* Pb2AlTaO6 in P4/mmm: DFT (LDA) (remark: doubtful) one-third of the trace of the high-frequency dielectric tensor 6.747, long-wavelength refractive index n$_{∞}$ averaged over polarisation directions 2.598
* CdSbTe3 in C2/m: PBE+D3(BJ) mean bond length between the Sb site and its 4 nearest neighbours 2.779 angstrom
* NaF in Pm-3m: GW (G₀W₀@PBEsol) theoretical minimum direct band gap 10.25 eV; vs experiment: NaF (Fm-3m): band gap 11.5 eV (approximate value)
* wurtzite boron phosphide: CHGNet 0.3.0 (machine-learned potential) bulk modulus B$_{0}$ 152 GPa; vs experiment: BP (zinc blende, F-43m): bulk modulus 173 GPa (elastic measurements)
* ordered NbMoSe$_{2.5}$Te$_{1.5}$ in Pm, monoclinic, +1.6% [001] uniaxial strain: PBE+D3(BJ) near-Fermi-level density of states (DOS, window half-width ≈ 0.4 eV) 0.451 states/eV per atom, E$_{strained}$ − E$_{unstrained}$ 0.727 meV atom⁻¹, applied uniaxial stress (σ > 0 for tension) 0.669 GPa
* ordered InTe$_{0.25}$Se$_{0.5}$S$_{0.25}$ in R3m, rhombohedral: PET-MAD-S 1.6+D3(BJ) (machine-learned potential) ΔH$_{f}$ -0.6 eV/atom
* caesium bismuthide in Fm$\bar{3}$m, cubic, in the unit cell of Cs$_{3}$Sb: hybrid DFT (HSE06) theoretical minimum direct band gap 1.372 eV
* ordered Ge$_{0.5}$Si$_{2.5}$N$_{4}$ in R$\bar{3}$m, rhombohedral, 6 GPa: DFT-PBEsol relative change in volume ΔV/V$_{0}$ -1.911 %
* ZnNiLa$_{2}$S$_{6}$ in R$\bar{3}$, rhombohedral, 4 GPa: DFT-PBE average volume per atom 19 Å³/atom
* GeS in R3m, -2% uniaxial strain along [0001]: MACE-MPA-0 (machine-learned potential) average volume per atom 21 Å³/atom; vs experiment: unstrained GeS (Pnma): volume 20.48 Å³/atom (diffraction)
* Sn$_{3}$Ag$_{2}$ in P$\bar{3}$m1, trigonal, -2% [11$\bar{2}$0] uniaxial strain: DFT-PBE a-axis lattice constant 4.685 angstrom, cell parameter along the c axis 6.736 angstrom, density 7.539 g/cm³, average nearest-neighbor distance ⟨d$_{NN}$⟩ 2.907 angstrom, shortest center-to-vertex distance in the Sn coordination polyhedron 2.890 angstrom, longest Sn–X distance (X = first-shell neighbor) 3.682 angstrom
* ordered Zr$_{0.5}$Ti$_{0.5}$Se$_{2}$ in Cmmm, orthorhombic: DFT-PBEsol (remark: doubtful) near-Fermi-level density of states (DOS, window half-width ≈ 0.2 eV) 0.158 states/eV per atom
* Nb$_{5}$HfCN$_{5}$ in P3m1, trigonal, 8 GPa: DFT-PBE near-Fermi-level density of states (DOS, window half-width ≈ 0.4 eV) 0.403 states/eV per atom
* CoTiLa$_{2}$O$_{6}$ in Fm$\bar{3}$m, cubic, 8 GPa: PBEsol+U near-Fermi-level density of states (DOS, window half-width ≈ 0.2 eV) 0.442 states/eV per atom, spin polarisation near the Fermi level -100 %, maximum spin magnetic moment on a single atom 2.695 μB; vs experiment: CoTiLa2O6 (P21/c) at ambient pressure: ordered moment 2.88 μB (for Co, 1.5 K, neutron powder diffraction)
* HgPb$_{2}$SeTe$_{2}$ in P3m1, trigonal: SevenNet-0 (machine-learned potential) (remark: without LO-TO splitting) ω$_{max}$(Γ) 133 cm^-1
* nickel thiophosphate in C2/m, monoclinic, +1% [100] uniaxial strain: PBE+D3(BJ) longest S–X distance (X = first-shell neighbor) 2.047 angstrom, average transverse strain -0.199 %
* stannite-type CZTSe, -2% [001] uniaxial strain: PET-OMat-S (machine-learned potential) average volume per atom 24 Å³/atom; vs experiment: unstrained Cu2ZnSnSe4 (I-42m): volume 22.93 Å³/atom (diffraction)
* ordered Sc$_{0.75}$Al$_{0.25}$N in P$\bar{4}$3m, cubic: SevenNet-0+D3(BJ) (machine-learned potential) average volume per atom 13 Å³/atom
* ordered Ba$_{0.5}$Sr$_{0.5}$TiO$_{3}$ in P4mm, tetragonal, +2.4% strain along the [100] axis, no transverse cell relaxation: PET-OMAD-S (machine-learned potential) E$_{strained}$ − E$_{unstrained}$ 6.078 meV atom⁻¹, applied uniaxial stress (σ > 0 for tension) 6.422 GPa
* MoNb$_{3}$S$_{5}$Se$_{3}$ in Pm, monoclinic: DFT (LDA) (remark: doubtful) near-Fermi-level density of states (DOS, window half-width ≈ 0.4 eV) 0.616 states/eV per atom
* TiSeTe in P-6m2: PBE+D3(BJ) density 6.050 g/cm³, average nearest-neighbor distance ⟨d$_{NN}$⟩ 2.668 angstrom, a-axis lattice constant 3.534 angstrom, cell parameter along the c axis 12.92 angstrom, mean bond length between the Ti site and its 6 nearest neighbours 2.668 angstrom; vs experiment: TiSeTe (CdI2 type, P-3m1): density 5.79 g/cm³ (X-ray diffraction)
* In7GaNSb7 in Cm: PET-OMat-S (machine-learned potential) ΔH$_{f}$ 0.0 eV/atom
* cadmium(II) sulfide in P3$_{1}$21, trigonal: DFT-PBEsol density 5.488 g/cm³, average nearest-neighbor distance ⟨d$_{NN}$⟩ 2.540 angstrom, a-axis lattice constant 4.010 angstrom, cell parameter along the c axis 9.418 angstrom, d$_{min}$(Cd–any atom) 2.540 angstrom; vs experiment: CdS (P63mc): density 4.8 g/cm³ (Ag-activated scintillator)
* ordered MgS$_{0.25}$Te$_{0.75}$ in P$\bar{4}$m2, tetragonal: DFT-PBE G$_{VRH}$ 13.58 GPa, Young's modulus E in the Hill approximation 36.42 GPa, elastic tensor component C$_{11}$ 61.83 GPa, elastic tensor component C$_{12}$ 23.00 GPa, elastic tensor component C$_{13}$ 32.72 GPa
* PbHgSe$_{2}$ in P4/mmm, tetragonal, in the unit cell of HgPbS$_{2}$: PET-MAD-S 1.6 (machine-learned potential) frequency of the lowest Γ-point optical mode (negative values denote imaginary frequencies) 27.46 cm^-1
* gamma-pentaniobium trisilicide: DFT (LDA) ΔH$_{f}$ -0.6 eV/atom; vs experiment: Nb5Si3 (I4/mcm): formation enthalpy -486 kJ/mol, or -0.629 eV/atom (298 K)
* SrTiO3 in P4mm: DFT-PBE theoretical band gap E$_{g}$ 1.9 eV; vs experiment: SrTiO3 (perovskite): band gap 3.2 eV (indirect, approximate)
* PtSr$_{2}$O$_{2}$S$_{2}$ in I4/mmm, tetragonal: MACE-MPA-0 (machine-learned potential) elastic tensor component C$_{44}$ 16.57 GPa
* Al3InAs4 in P-43m, -1% uniaxial strain along [110]: DFT-PBE (remark: doubtful) one-third of the trace of the high-frequency dielectric tensor 10.75, long-wavelength refractive index n$_{∞}$ averaged over polarisation directions 3.279
* B2 W$_{0.5}$Mo$_{0.5}$: DFT (LDA) (remark: doubtful: it includes the strain energy of another functional's geometry) ΔH$_{f}$ 0.0 eV/atom
* ordered In$_{0.75}$Ga$_{0.25}$P in R3m, rhombohedral, +3% [0001] uniaxial strain: DFT-PBEsol a-axis lattice constant 4.053 angstrom, cell parameter along the c axis 41.27 angstrom, density 4.566 g/cm³, average nearest-neighbor distance ⟨d$_{NN}$⟩ 2.485 angstrom, shortest center-to-vertex distance in the P coordination polyhedron 2.388 angstrom, longest P–X distance (X = first-shell neighbor) 2.591 angstrom
* ordered W$_{0.25}$Mo$_{0.75}$N in C2/m, monoclinic, +3% [010] uniaxial strain: DFT (r2SCAN) near-Fermi-level density of states (DOS, window half-width ≈ 0.2 eV) 0.423 states/eV per atom, E$_{strained}$ − E$_{unstrained}$ 13.58 meV atom⁻¹, applied uniaxial stress (σ > 0 for tension) 14.30 GPa